Calculated properties

Q: What does r2SCAN+D3(BJ)-ATM+SOC give for neutral antisite Te on the Mo sublattice in MoTaS$_{3}$Te (space group P3m1) (calculated in a cell of 24 atoms)?
A: The DOS within ~0.4 eV of E$_{F}$ is 0.448 states/eV per atom.

Q: What does DFT-r2SCAN give for a Mn-for-Nb substitution in intermetallic NbCoCu (space group Imma) (25% Mn-doped)?
A: The DOS within ~0.4 eV of E$_{F}$ is 0.864 states/eV per atom, the spin polarization near the Fermi level is -2.06 %, the total spin moment per cell is 8.859 μ_B and the highest spin magnetic moment among all atomic sites is 3.634 μ_B.

Q: What does DFT-PBEsol give for rutile MgF$_{2}$ (001) (space group P4$_{2}$/mnm) (film thickness 10.8 Å)?
A: The ionization energy is 7.88 eV.

Q: What does RPBE give for intermetallic FeCoPt (100) (space group Imm2) (film thickness 5.3 Å)?
A: The DOS within ~0.2 eV of E$_{F}$ is 1.011 states/eV per atom, the spin polarization near the Fermi level is -65.20 % and the highest spin magnetic moment among all atomic sites is 2.996 μ_B.

Task: estimate the DFT-PBE result for AlGa$_{3}$In$_{2}$As$_{3}$P$_{3}$ (space group P1).
Answer: mean nearest-neighbour (NN) distance of phosphorus for a coordination number of 4 2.461 Å

Q: What does PET-OMAD-S (machine-learned potential) give for orthorhombic Cd3SSeTe (space group Imm2, No. 44)?
A: The bulk modulus B is 49 GPa.

Q: What does DFT-r2SCAN give for Cd4HgTe3Se2 (space group Imm2)?
A: The E$_{f}$ is -0.54 eV/atom.

Task: estimate the DFT-r2SCAN result for Hg$_{3}$Cd$_{2}$ZnS$_{3}$Te$_{3}$ (010) (space group Cm) (film thickness 6.5 Å).
Answer: ionization energy 5.56 eV

Task: estimate the PBE+D3(BJ) result for intermetallic AgCuAl (space group I4mm).
Answer: DOS within ~0.2 eV of E$_{F}$ 0.231 states/eV per atom and Fermi velocity averaged over the Fermi surface 10.92 10⁵ m/s

Q: What does DFT (LDA) give for TiNbO$_{4}$ (titanium niobium oxide) (space group Cm) (remark: doubtful)?
A: The DOS within ~0.4 eV of E$_{F}$ is 0.363 states/eV per atom.

Q: What does PBE+U give for ordered Zr$_{0.5}$Ti$_{0.5}$O$_{2}$ (001) (space group P2$_{1}$2$_{1}$2) (film thickness 11.4 Å) (remark: doubtful: it includes the strain energy of another functional's geometry)?
A: The surface energy is 2.18 J m-2.

Q: What does DFT-r2SCAN give for a neutral Ti vacancy (site 2 of 2) in ZrTi3Si8 (space group Amm2) (36-atom cell)?
A: The DOS within ~0.4 eV of E$_{F}$ is 0.244 states/eV per atom.

Task: estimate the DFT (LDA) result for VAlSb (vanadium aluminum antimonide) (space group P3$_{1}$12).
Answer: DOS within ~0.4 eV of E$_{F}$ 0.603 states/eV per atom, spin polarization near the Fermi level 6.47 % and highest spin magnetic moment among all atomic sites 0.340 μ_B

Task: estimate the DFT-PBEsol result for Pb5S3Te2 (space group R-3m).
Answer: hole effective mass (harmonic mean over directions) 0.115 m_e

Task: estimate the r2SCAN+rVV10 result for a neutral In vacancy (4-fold site) in In2GaS4 (space group P3m1) (28-atom cell) (remark: doubtful).
Answer: DOS within ~0.4 eV of E$_{F}$ 0.116 states/eV per atom

Q: What does DFT-PBE give for antifluorite K2PtCl6 (space group Fm-3m)?
A: The lattice parameter along the a axis is 9.980 Å, the calculated density is 3.247 g/cm3, the ⟨d$_{NN}$⟩ is 2.609 Å and the shortest interatomic distance d$_{min}$ is 2.345 Å.
When K2PtCl6 (Fm-3m) is measured, a = 9.73 Å (K2PtCl6 type) and the density is 3.5 g/cm³.

Q: What does HSE06@PBE give for ordered In$_{0.5}$Ga$_{0.25}$Al$_{0.25}$P (010) (space group Cm) (film thickness 10.0 Å)?
A: The CBM depth below vacuum is 3.70 eV.

Task: estimate the DFT (LDA) result for intermetallic LiPd$_{2}$Cu (110) (space group Fm-3m) (film thickness 10.6 Å) (remark: doubtful).
Answer: DOS within ~0.2 eV of E$_{F}$ 0.546 states/eV per atom

Task: estimate the DFT-HSE06 result for ordered Ga$_{0.25}$Al$_{0.75}$Sb (11-20) (space group R3m) (film thickness 8.7 Å).
Answer: ionization energy 5.19 eV

Task: estimate the DFT-PBE result for a neutral Si vacancy (site 3 of 13) in GeSi13 (space group R3m) (42-atom cell) (remark: doubtful).
Answer: total spin moment per cell 0.120 μ_B and highest spin magnetic moment among all atomic sites 0.013 μ_B

Task: estimate the DFT (LDA) result for ordered Hf$_{0.5}$Zr$_{0.5}$Si (space group Pmc2$_{1}$) (remark: doubtful: it includes the strain energy of another functional's geometry).
Answer: E$_{f}$ -0.96 eV/atom

Task: estimate the r2SCAN+rVV10 result for TiGe$_{2}$O$_{6}$ (001) (space group C2) (film thickness 17.3 Å).
Answer: ionization energy 8.75 eV

Q: What does PET-OMat-S (machine-learned potential) give for Cd substituting for In in Ba3In2O5F2 (space group I4/mmm) (1 in 4)?
A: The energy of substitution is 2.49 eV.

Q: What does DFT-PBEsol give for ScGaAlN$_{3}$ (scandium gallium aluminum nitride) (space group P3m1)?
A: The mean atomic volume is 12.0 Å³/atom.

Task: estimate the DFT-PBEsol result for a Si-for-P substitution in AlB$_{3}$P$_{2}$Sb$_{2}$ (space group Cmm2) (1/8 substitution).
Answer: energy of substitution 0.54 eV

Q: What does DFT-PBE give for a (001)-oriented surface of TiNbN$_{2}$ (titanium niobium nitride) (space group I4$_{1}$/amd) (film thickness 8.7 Å)?
A: The DOS within ~0.2 eV of E$_{F}$ is 0.522 states/eV per atom.

Q: What does DFT-r2SCAN give for ordered Zr$_{0.25}$Ti$_{0.75}$Re$_{2}$ (space group P3m1)?
A: The mean atomic volume is 16.4 Å³/atom.

Task: estimate the r2SCAN+rVV10 result for a Mn-for-Sc substitution (site 2 of 2) in ordered ScAuSn$_{0.5}$Ge$_{0.5}$ (space group P-4m2) (1/8 substitution) (remark: doubtful: the moment doesn't fit the electron count, so bands are partly filled on this k-mesh).
Answer: total spin moment per cell 4.222 μ_B and highest spin magnetic moment among all atomic sites 4.285 μ_B

Q: What does DFT-PBEsol give for ordered In$_{0.8}$Ga$_{0.2}$Sb$_{0.2}$As$_{0.8}$ (space group Imm2)?
A: The mean nearest-neighbour (NN) distance of arsenic for a coordination number of 4 is 2.616 Å.

Q: What does SevenNet-l3i5 (machine-learned potential) give for ordered In$_{0.5}$Al$_{0.5}$GaO$_{3}$ (space group R3)?
A: The bulk modulus B is 187 GPa.

Task: estimate the DFT (LDA) result for intermetallic Mo$_{2}$Ga$_{5}$ (100) (space group P4/mbm) (film thickness 9.1 Å).
Answer: work function φ 4.77 eV

Task: estimate the r2SCAN+D3(BJ) result for H2CdO2 (space group P-3m1).
Answer: mean atomic volume 9.8 Å³/atom
In the lab, H2CdO2 (Cm) shows a volume of 9.85 Å³/atom (diffraction).